First-principles data

## monoclinic KB18N18(N3) (#6)
r²SCAN+rVV10 results
mean atomic volume: 10.2 Å³ per atom

## hexagonal KBa6Ag3Te14 (#193)
r²SCAN+rVV10 results
mean atomic volume: 34.6 Å³ per atom

## GdReCo (Imma)
r2SCAN meta-GGA results
mean atomic volume: 17.5 Å³ per atom

## ScHf2TaC4 (R-3m)
r2SCAN meta-GGA results
mean atomic volume: 12.2 Å³ per atom

## TlAlF4 (P4/mmm)
rev-vdW-DF2 results
mean atomic volume: 14.3 Å³ per atom
lab value: volume 13.87 Å³/atom (diffraction)

## rhombohedral Sn5Bi6 (#166)
r2SCAN meta-GGA results
mean atomic volume: 31.9 Å³ per atom

## cubic Y2NiIr (#225)
r2SCAN meta-GGA results
mean atomic volume: 19.6 Å³ per atom

## orthorhombic InAs (#58)
r²SCAN+rVV10 results
mean atomic volume: 28.1 Å³ per atom
lab value: InAs (F-43m): volume 27.79 Å³/atom (diffraction)

## orthorhombic SnBi6Sb2Se (#44)
r²SCAN+rVV10 results
mean atomic volume: 33.2 Å³ per atom

## hexagonal LaMg3Sb3 (#194)
HSEsol results
mean atomic volume: 30.4 Å³ per atom

## RbKAuSb (Pmmn)
r²SCAN+rVV10 results
mean atomic volume: 34.7 Å³ per atom

## hexagonal W5IrC4 (#187)
r2SCAN meta-GGA results
mean atomic volume: 11.4 Å³ per atom

## 4Hb-TaS2
optB86b-vdW results
mean atomic volume: 19.0 Å³ per atom
lab value: TaS2 (Fmm2): volume 35.06 Å³/atom (diffraction)

## tetragonal Hf5N4 (#87)
r2SCAN meta-GGA results
mean atomic volume: 12.8 Å³ per atom

## triclinic Be2B3C2N7 (#1)
rev-vdW-DF2 results
mean atomic volume: 6.0 Å³ per atom

## KCa3GaAl2Ge3O14 (P1)
r²SCAN+rVV10 results
mean atomic volume: 13.4 Å³ per atom